Simulation summary

Al2Ga2P2AsSb (P-4), 2 + 2 superlattice | PBEsol | mean atomic volume: 22.8 A^3/atom
Lu2PBi (R-3m, No. 166) | PBE | mean atomic volume: 25.3 A^3/atom
cubic CsPbCl3 (Pm-3m, No. 221) | PBEsol | mean atomic volume: 35.4 A^3/atom; vs experiment: volume 35.22 Å³/atom (diffraction)
Yb2RbTlS2Se2 (R3m, No. 160), m/n superlattice, m = 1, n = 1 | PBEsol | mean atomic volume: 26.3 A^3/atom
Hf2ZrSnH8 (R-3m, No. 166), m/n superlattice, m = 1, n = 1 | PBEsol | mean atomic volume: 9.8 A^3/atom
zinc-blende GaSb | PET-OMAD-S (machine-learned potential) | mean atomic volume: 28.5 A^3/atom
ordered Sn0.5Si0.5O2 (P-421m, No. 113) | r2SCAN | mean atomic volume: 9.8 A^3/atom
ZrSnSi4C2Ge4 (Pmm2, No. 25), m/n superlattice, m = 2, n = 2 | SevenNet-0 (machine-learned potential) | mean atomic volume: 19.1 A^3/atom
Pd2SnPtTe4 (P-1, No. 2), m/n superlattice, m = 2, n = 2 | PET-OMAD-S (machine-learned potential) | mean atomic volume: 23.9 A^3/atom
Y2AlGaN4 (P3m1), 1 + 1 superlattice | PET-MAD-S 1.6 (machine-learned potential) | mean atomic volume: 14.6 A^3/atom
CrFe (P4/nmm, No. 129), m/n superlattice, m = 2, n = 2 | PBEsol (remark: not the ground state) | mean atomic volume: 10.9 A^3/atom
ordered Sc0.5In0.5N (R-3m, No. 166) | PET-OMat-S (machine-learned potential) | mean atomic volume: 12.3 A^3/atom